{"formula": "ZrSiC2", "sg": "No. 156", "xc": "DFT-PBEsol", "remark": "doubtful", "calculated energy band gap [eV]": 0.8}
{"formula": "α-gallium sesquioxide", "case": "+1.5% shear, axes [0001] and [1-100]", "xc": "HSE06@PBE", "calculated energy band gap [eV]": 4.4, "lab value": "unstrained Ga2O3 (α, corundum, R-3c): band gap = 5.1 eV"}
{"formula": "SnPbCs2I6", "sg": "No. 83", "xc": "GW (G0W0 from PBE)", "calculated energy band gap [eV]": 1.3, "lab value": "CsPb0.5Sn0.5I3 (alloy, Pnma): band gap = 1.34 eV (film, optical absorption)"}
{"formula": "elpasolite (dipotassium sodium aluminum hexafluoride)", "case": "biaxially strained by -2% in the (111) plane", "xc": "HSE03", "calculated energy band gap [eV]": 9.3}
{"formula": "LuLaN2", "sg": "No. 123", "xc": "DFT-r2SCAN", "calculated energy band gap [eV]": 0.0}
{"formula": "ScTaO4", "sg": "Cmmm", "case": "+1.6% biaxial strain in the (001) plane, other dimensions held", "xc": "DFT-PBEsol", "calculated energy band gap [eV]": 2.5}
{"formula": "Ti3SiO8", "sg": "C2/m", "xc": "HSEsol", "calculated energy band gap [eV]": 2.9}
{"formula": "ordered CuIn0.5Ga0.5O2", "sg": "No. 187", "case": "+0.75% uniaxial strain parallel to [0001]", "xc": "DFT-PBE", "calculated energy band gap [eV]": 0.3}